Calculated properties

Within G0W0@r2SCAN, plus r2SCAN's shift by spin-orbit coupling, rock-salt strontia (geometry optimized with r2SCAN) is found to have a calculated electronic band gap of 5.60 eV. When it is measured, the band gap is 5.9 eV (rock-salt). Within DFT-HSE06, InCdCsTe3 [C2/c, no. 15] (r2SCAN+rVV10 optimized structure) is found to have a calculated electronic band gap of 2.09 eV. Experiment gives InCdCsTe3 (C2/c) a band gap of 1.78 eV (monoclinic). Within DFT-PBE, RbYTe2O6 [Pnma, no. 62] is found to have a calculated electronic band gap of 3.21 eV. pyrite iron(II) disulfide (geometry optimized with r2SCAN) was studied in B3LYP, where its calculated electronic band gap equals 2.64 eV. Within evGW0, Bi3(TeO6)(BO3) [P63] (on the r2SCAN structure) is found to have a calculated electronic band gap of 4.65 eV. Within DD-r2SCANH, Ti2Sm2O5S2 [I4/mmm, no. 139] (geometry optimized with r2SCAN) (remark: 4f levels left out) is found to have a calculated electronic band gap of 2.27 eV. Experiment gives it a band gap of 2.0 eV. Within DFT-PBEsol, Cs2Hg6S7 [P42nm] is found to have a calculated electronic band gap of 0.62 eV. In experiments on it, the band gap is 1.61 eV. Within CAM-B3LYP, berndtite (tin(IV) sulfide) [P-3m1, no. 164] (r2SCAN+rVV10 optimized structure) is found to have a calculated electronic band gap of 4.92 eV. Experiment gives it a band gap of 2.22 eV (CdI2 type, single crystal, 300 K, indirect, allowed transitions, optical absorption). K2Ce(PO4)2 [I41/amd] was studied in rev-vdW-DF2, where its calculated electronic band gap equals 1.50 eV. In experiments on K2Ce(PO4)2 (P21/c), the band gap is 2.46 eV (optical absorption). Within r2SCANh, Mg2EuSb2 [P-3m1, no. 164] is found to have a calculated electronic band gap of 1.04 eV. Within PBE0, A15 trichromium silicide is found to have a calculated electronic band gap of 0.63 eV. Experiment gives it a band gap of 0 eV (A15, metallic, no gap). NbCsB2O6 [Pmn21, no. 31] (geometry optimized with r2SCAN) was studied in PBEsol-1/2, where its calculated electronic band gap equals 5.01 eV. NaIn(TeO3)2 [Pbca] (on the r2SCAN structure) was studied in PBE0, where its calculated electronic band gap equals 5.07 eV. VAlTe2O8 [P21/c, no. 14] was studied in revPBE (remark: it relaxed far from the starting structure), where its calculated electronic band gap equals 3.01 eV. In the lab, it shows a band gap of 2.9 eV (UV-vis diffuse reflectance). Within r2SCAN+U, cubic potassium manganese trifluoride is found to have a calculated electronic band gap of 4.07 eV. chalcostibite CuSbS2 [Pnma] (on the r2SCAN+rVV10 structure) was studied in PBEsol-1/2, where its calculated electronic band gap equals 1.55 eV. As measured, CuSbS2 (Pnma) has an optical gap of 1.4 eV (taken as an indirect edge, at an unstated temperature, by diffuse reflectance, on a powder).